First-principles data

| Compound | Symmetry | System | Method | Remark | Result | experiment |
|---|---|---|---|---|---|---|
| Al3SbAs2 | I-4m2 | - | PBE+D3(BJ) | - | directionally averaged hole effective mass (harmonic mean) 0.217 m₀; G_Hill 35.71 GPa; isotropic Young's modulus in the Voigt–Reuss–Hill (VRH) scheme 90.71 GPa; elastic constant C11 121.1 GPa; elastic constant C12 26.96 GPa | - |
| TiNbO₄ | I4₁md, tetragonal | - | PET-OMat-S (machine-learned potential) | - | frequency of the lowest Γ-point optical mode (negative values denote imaginary frequencies) 116.8 cm⁻¹ | - |
| ordered Sc₀.₂₅Al₀.₇₅N | Pm3̄m, cubic | - | PET-MAD-S 1.6 (machine-learned potential) | - | mean atomic volume 9.1 A^3/atom | - |
| Ta₂O₅ | Cmmm, orthorhombic | -1.6% biaxial strain in the (001) plane | PET-OMAD-S (machine-learned potential) | - | energy relative to the unstrained structure 13.30 meV atom⁻¹; ⟨σ∥⟩ (tension positive) -10.09 GPa | - |
| InS | C2/m, monoclinic | on the lattice of InSe | HSE06@PBE | - | theoretical VBM–CBM gap 1.67 eV | unstrained InS (β, orthorhombic, Pnnm): band gap 2.07 eV (indirect) |
| ordered PdGe₀.₅Si₀.₅ | P2₁, monoclinic | - | PET-OMat-S (machine-learned potential) | without LO-TO splitting | highest-frequency Γ mode without LO–TO splitting 304 cm⁻¹ | - |
| TiVO₄ | Pmc2₁, orthorhombic | - | DFT-PBE | - | mean density of states in a window of roughly ±0.4 eV centred on EF 0.223 states/eV per atom; spin polarization near the Fermi level 76.39 %; max. atomic spin moment ms 1.004 Bohr magnetons | - |
| ScBN₂ | P3m1, trigonal | - | r²SCAN+rVV10 | doubtful: it includes the strain energy of another functional's geometry | ΔHf -0.71 eV/atom | - |
| Cd₆SSe₅ | P3m1, trigonal | - | PET-MAD-S 1.6 (machine-learned potential) | - | ΔHf -0.77 eV/atom | - |
| BaPbTi₂O₆ | P4/mmm, tetragonal | - | DFT-r2SCAN | - | ΔHf -3.01 eV/atom | - |
| Ba₂LiScO₄ | P4/mmm, tetragonal | - | SevenNet-0 (machine-learned potential) | without LO-TO splitting | highest-frequency Γ mode without LO–TO splitting 764 cm⁻¹ | - |
| Cu2FeGeS4 | I-42m | - | DFT-PBEsol | - | mean atomic volume 17.8 A^3/atom | volume 18.63 Å³/atom (diffraction) |